{"formula": "LiZn3", "sg": "P63/mmc", "xc": "PBEsol", "highest zone-centre vibration of the computed cell [cm⁻¹]": 398.7}
{"formula": "tetragonal ZnF2", "xc": "PET-OMAD-S (machine-learned potential)", "highest zone-centre vibration of the computed cell [cm⁻¹]": 501.4}
{"formula": "cubic BAs", "xc": "PBEsol", "highest zone-centre vibration of the computed cell [cm⁻¹]": 728.5}
{"formula": "L12 ScAl3", "sg": "Pm-3m", "xc": "PBEsol", "highest zone-centre vibration of the computed cell [cm⁻¹]": 345.3, "Poisson's ratio (Hill average)": 0.178, "longitudinal speed of sound in a polycrystal [km/s]": 7.890, "transverse speed of sound in a polycrystal [km/s]": 4.939, "elastic Debye temperature [K]": 631.0, "measured": "Poisson's ratio = 0.201"}
{"formula": "GaBP2", "sg": "P-4m2", "xc": "PBEsol", "highest zone-centre vibration of the computed cell [cm⁻¹]": 675.0}
{"formula": "cubic Ba2ClF3", "sg": "Pn-3m", "xc": "PBEsol", "highest zone-centre vibration of the computed cell [cm⁻¹]": 264.4}
{"formula": "cubic ordered LiI0.125Cl0.875", "sg": "Fm-3m", "xc": "PBEsol", "highest zone-centre vibration of the computed cell [cm⁻¹]": 458.2, "energy of mixing from LiCl and LiI in the Fm-3m structure [meV/atom]": 32.99}
{"formula": "tetragonal ordered BeSe0.625S0.375", "sg": "I-4m2", "xc": "PBEsol", "highest zone-centre vibration of the computed cell [cm⁻¹]": 634.6, "energy of mixing from BeSe and BeS in the F-43m structure [meV/atom]": 14.45}
{"formula": "tetragonal Sr5Pb3", "sg": "I4/mmm", "xc": "PBEsol", "highest zone-centre vibration of the computed cell [cm⁻¹]": 163.3}
{"formula": "cubic ordered K0.75Li1.25S", "sg": "P-43m", "xc": "PET-OMAD-S (machine-learned potential)", "highest zone-centre vibration of the computed cell [cm⁻¹]": 331.7}
{"formula": "orthorhombic BaSrPd4As4", "sg": "Cmmm", "xc": "PET-OMat-S (machine-learned potential)", "highest zone-centre vibration of the computed cell [cm⁻¹]": 177.9}
{"formula": "rocksalt PbS", "xc": "PBE", "remark": "doubtful", "highest zone-centre vibration of the computed cell [cm⁻¹]": 111.2}